[HISS+SOC] BaSbO₃ (R3̄, no. 148), (112̄0) biaxial strain, ε = -2.25%: theoretical Eg^dir = 3.397 eV, strain energy per atom = 11.26 meV per atom, average in-plane stress (σxx + σyy)/2 (tensile > 0) = -5.651 GPa [expt.: unstrained BaSbO3 (breathing-distorted cubic perovskite, Fm-3m): smallest direct gap 2.54 eV (powder, 300 K, diffuse reflectance spectroscopy)]
[HSE] YPtSb (F-43m), -0.75% uniaxial strain along [111]: theoretical Eg^dir = 0.776 eV [expt.: unstrained YPtSb (F-43m): band gap 0.16 eV (high-temperature resistivity)]
[GGA-PBEsol] Rb₂AuCuTe₂ (C2/m, no. 12): theoretical Eg^dir = 1.325 eV
[rMS-RPBEl] Cd₂Zn₃S₄Se (Imm2, no. 44): theoretical Eg^dir = 1.643 eV